TlCuZrSe3 [Cmcm], neutral Se vacancy (4-fold site), 36-atom cell | DFT-PBEsol | calculated max. energy gap near E_F: 0.578 eV | calculated E_gap (HOMO-LUMO): 0.578 eV
SrV2O5 [P2_1/m, No. 11], Y at the Sr position (Y_Sr), 1-in-4 replacement | DFT-HSE06 | calculated max. energy gap near E_F: 2.218 eV | calculated E_gap (HOMO-LUMO): 0.000 eV
MgAu2F8 [P2_1/c, No. 14], Ga at the Mg position (Ga_Mg), 1-in-4 replacement | HISS (remark: doubtful: the run may have ended in a false, metastable or unconverged electronic or spin state) | calculated max. energy gap near E_F: 3.565 eV | calculated E_gap (HOMO-LUMO): 0.000 eV | maximum site-projected spin moment: 0.329 μ_B
Tl2BiAsTe4 [P2/m] | DFT-HSE06 | calculated max. energy gap near E_F: 0.407 eV | calculated E_gap (HOMO-LUMO): 0.407 eV
Rb2SrCaAs2 [P-4m2] | AM05 | calculated max. energy gap near E_F: 1.056 eV | calculated E_gap (HOMO-LUMO): 1.056 eV
CuGa5Te8 [P-42m, No. 111] | DFT-HSE06 | calculated max. energy gap near E_F: 1.023 eV | calculated E_gap (HOMO-LUMO): 1.023 eV
ZB gallium monoarsenide | MS1 | calculated max. energy gap near E_F: 0.773 eV | calculated E_gap (HOMO-LUMO): 0.773 eV [experiment: band gap = 1.42 eV (zincblende, 300 K, spectroscopic ellipsometry)]
Cd6S5Se [C222, No. 21] | vdW-DF3-opt2 | calculated max. energy gap near E_F: 0.759 eV | calculated E_gap (HOMO-LUMO): 0.759 eV